Simulation summary

r²SCAN+U predicts that MnAsO4 (P21/c) has a current spin polarization along the optimal direction of 0.0 %, a maximum altermagnetic splitting ΔE$_{max}$ of 0.00 eV, an average altermagnetic spin splitting of 0.000 eV and an energy of the lowest non-altermagnetic order relative to the lowest altermagnetic order of -24.5 meV per magnetic atom.

r2SCAN predicts that Ni$_{3}$S$_{2}$ (P2$_{1}$3, cubic) has a net magnetization of 0.0 μB/atom.

RPBE predicts that Ta$_{4}$MnB$_{5}$ (Cmcm, orthorhombic) (compare: mixture) has a volume V from the Hammer–Hansen–Nørskov functional (RPBE) of 11.00 Å³ per atom, a RPBE formation energy of -0.720 eV/atom and a largest magnetic moment on any atom in GGA-RPBE of 2.02 μ_B.

HSE06 predicts that Fe$_{2}$OCl$_{4}$ (C2/m, monoclinic) has a site magnetic moment (max.) of 3.60 μ_B and a magnetisation μ$_{0M}$ of 0.00 T.

r2SCAN gives K$_{7}$Ni$_{4}$S$_{2}$F$_{7}$ (Cmmm, orthorhombic) a ρ of 3.19 g/cc, an energy relative to competing phases of 56 meV atom⁻¹, a cohesive energy of 3.93 eV/atom and a total density of states (TDOS) at E$_{F}$ of 0.20 per eV per atom.

r²SCAN+U predicts that Mn2O3 (Immm) has a mean atomic volume of 11 Å³ per atom. Measurements on Mn2O3 (Ia-3) find a volume of 10.44 Å³/atom (diffraction).

r2SCAN gives LiAl$_{3}$O$_{2}$N$_{2}$ (P-3m1, trigonal) a shear modulus of 100 GPa and a modulus of elasticity in tension of 248 GPa.

PBE predicts that Pt$_{3}$Th$_{2}$Cl$_{14}$ (C2/m, monoclinic) has a net magnetization of 0.0 μB/atom.

r2SCAN predicts that ZrNi$_{2}$ZnBi$_{2}$ (P-4m2, tetragonal) has a net magnetization of 0.0 μB/atom.

HSEsol predicts that Cu4TiS4 (I-42m) has a calculated E$_{g}$ (direct) of 2.76 eV, a ρ of 4.68 g/cc and an energy relative to competing phases of -62 meV atom⁻¹.

r²SCAN+rVV10 gives Y(OH)Se (P3m1, trigonal) a mean atomic volume of 15 Å³ per atom.

PBE gives beta-CrPO$_{4}$ a formation enthalpy of -2.1 eV/atom.